DFT-HSE06 gives ordered Mg₀.₂₅Zn₀.₇₅O (Cm) a calculated band gap of 3.1 eV. Experiment gives Mg0.25Zn0.75O (alloy, P63mc) a band gap of 3.83 eV (film, optical absorption). DFT-r2SCAN gives ScAl3N4 (Cm) a lattice thermal conductivity along a at 300 K by the Boltzmann equation in r2SCAN of 75.81 W/(m K), a lattice thermal conductivity along b at 300 K by the Boltzmann equation in r2SCAN of 107.45 W/(m K), a lattice thermal conductivity along c at 300 K by the Boltzmann equation in r2SCAN of 72.92 W/(m K), a free path beyond which half of the heat is carried at 300 K by the Boltzmann equation in r2SCAN of 127.4 nm, a mean lattice thermal conductivity with one isotope of each element at 300 K by the Boltzmann equation in r2SCAN of 84.61 W/(m K) and a share of the heat-carrying phonons' scattering that is by four-phonon collisions at 300 K by the Boltzmann equation in r2SCAN of 2.0 %. DFT-r2SCAN gives PtHo (Cmcm) a volume of 22 Å³ per atom. DFT-r2SCAN predicts that the (0001) surface of ScFe6Ge6 (P6/mmm) has a surface energy of 1.4 J/m². r2SCAN+rVV10 predicts that W₃Ta (Immm) has a calculated band gap of 0.0 eV. phonons alone in PBEsol, with the spins held in order, at 300 K predicts that Co₆Fe₅Mn (Immm) has a phonon-limited mean free path of electrons at 300 K of 52.5 nm and a phonon-limited resistivity at 300 K of 3.42 μΩ cm. rev-vdW-DF2 predicts that Ga₂TeS₂ (I4₁md) has a formation energy of -0.6 eV per atom. phonons alone in PBEsol, at 300 K gives Heusler ScPd2Al (Fm-3m) a mean free path of electrons at 300 K of 5.3 nm. r2SCAN+U gives MoLaO₃ (Pnma) (temperature: 300) (remark: without scattering by spins) a lattice thermal conductivity in its best direction at 300 K by the Boltzmann equation in r2SCAN+U of 5.38 W/(m K), a mean lattice thermal conductivity with one isotope of each element at 300 K by the Boltzmann equation in r2SCAN+U of 5.24 W/(m K), a lattice thermal conductivity along a at 300 K by the Boltzmann equation in r2SCAN+U of 5.25 W/(m K), a lattice thermal conductivity along b at 300 K by the Boltzmann equation in r2SCAN+U of 4.93 W/(m K) and a lattice thermal conductivity along c at 300 K by the Boltzmann equation in r2SCAN+U of 5.38 W/(m K). an optimally tuned hybrid (PBE-based) predicts that GaZn₂O₂N (P6₃mc) has a tuned share of exact exchange at short range of 23.9 % and a spread of the Wannier function that it's tuned on of 1.59 Å². DFT-HSE06 gives Ga₂AgAsSe₂ (I4̄m2) (temperature: 300) a lattice thermal conductivity in its best direction at 300 K by the Boltzmann equation in HSE06 of 3.11 W/(m K), a mean lattice thermal conductivity with one isotope of each element at 300 K by the Boltzmann equation in HSE06 of 2.58 W/(m K), a share of the heat-carrying phonons' scattering that is by four-phonon collisions at 300 K by the Boltzmann equation in HSE06 of 21.8 %, a free path beyond which half of the heat is carried at 300 K by the Boltzmann equation in HSE06 of 21.0 nm, a lattice thermal conductivity along a at 300 K by the Boltzmann equation in HSE06 of 3.11 W/(m K) and a lattice thermal conductivity along b at 300 K by the Boltzmann equation in HSE06 of 3.11 W/(m K). DFT-r2SCAN gives V-phase Ni₄Nb₄Si₇ a shear modulus of 119 GPa and a Young's modulus of 301 GPa. DFT-r2SCAN predicts that MnDyGe (Pnma) (remark: 4f moments left out) has a magnetic moment of 0.0 μB per atom. DFT-r2SCAN predicts that CdTa2N3 (P63/mcm) has a formation energy of -0.7 eV per atom. DFT-r2SCAN predicts that the (11-22) surface of C40 TaSi2 (P6422) has a surface energy of 2.3 J/m². r2SCAN+rVV10 gives In₄Se₃S₂ (C2/m) a magnetic moment of 0.0 μB per atom. DFT-r2SCAN gives B20 CoSi (P2₁3) a volume of 11 Å³ per atom. DFT-r2SCAN gives the Ca₂BaO₃(101̄1) surface (P3̄m1) a surface energy of 0.6 J/m². phonons alone in PBEsol, at 300 K predicts that SrHg2In2 (I4/mmm) has a mean free path of electrons at 300 K of 8.2 nm. r2SCAN+rVV10 gives the ordered CdTe₀.₈S₀.₂(112̄1) surface (P3m1) a surface energy of 0.4 J/m². DFT-r2SCAN predicts that the (112) surface of Sc3AlSi2 (Immm) has a surface energy of 1.3 J/m². DFT-HSE06 gives InSbSe (Pm) a calculated least direct gap of 1.67 eV and a calculated band gap with spin-orbit coupling of 1.31 eV. r2SCAN+rVV10 predicts that the ZnBaF₄(010) surface (Cmc2₁) has a surface energy of 0.5 J/m². HSE06 with spin-orbit coupling where it matters, at 300 K predicts that SnTlI₃ (Cmcm) has a density-of-states mass of the electrons in HSE06 of 0.39 mₑ. G0W0@r2SCAN (with r2SCAN's spin-orbit coupling added) predicts that Mg5SeS4 (R-3m) has a calculated least direct gap by G0W0 with spin-orbit coupling of 4.67 eV and a calculated excess of the least direct gap over the band gap by G0W0 with spin-orbit coupling of 0.93 eV. DFT-r2SCAN predicts that W₂YLiO₈ (P2/c) has a formation energy of -2.7 eV per atom. DFT-HSE06 predicts that ThOSe (P4/nmm) has a calculated band gap of 1.6 eV. Experimentally, it has a band gap of 1.65 eV (single crystal, single-crystal optical absorption). DFT-r2SCAN predicts that Er4Os7Ge6 (Im-3m) (remark: 4f moments left out) has a magnetic moment of 0.0 μB per atom. r2SCAN, for the best-conducting or the mean polarisation gives Pt₃Sr₂Si₅ (Ibam) (remark: above a zero of ε1 at 2.92 eV that is too damped to count) an energy of the lowest plasmon for the best-conducting or the mean polarisation of 16.50 eV. r2SCAN+rVV10 gives Pd₇Se₂ (P2₁/c) a formation energy of -0.2 eV per atom. r2SCAN+DMFT at 600 K with J = 1.2 eV and a fixed double counting gives Mn₃Ta (P3m1) (j: 1.2, double counting: fixed, bands: r2scan, kelvin: 600, wavelength: 5000) a paramagnet's gap in DMFT's optics of 0.0 eV, a reflectance at 5000 nm by DMFT of 82 %, an absorption coefficient at 5000 nm by DMFT of 24.9 per μm, a weight of the conductivity under 0.5 eV by DMFT, as a share of the bands' of 71 %, a solar absorptance of a metal's flat surface by DMFT of 38.2 % and a daylight transmittance of a metal's 10 nm film by DMFT of 19 %. r2SCAN+rVV10, with independent particles gives Al₃BaSi (I4mm) a film's extinction coefficient k at 193 nm of 2.03, a film's refractive index n at 193 nm of 0.61 and a thickness for an optical density of 3 at 193 nm of 57 nm.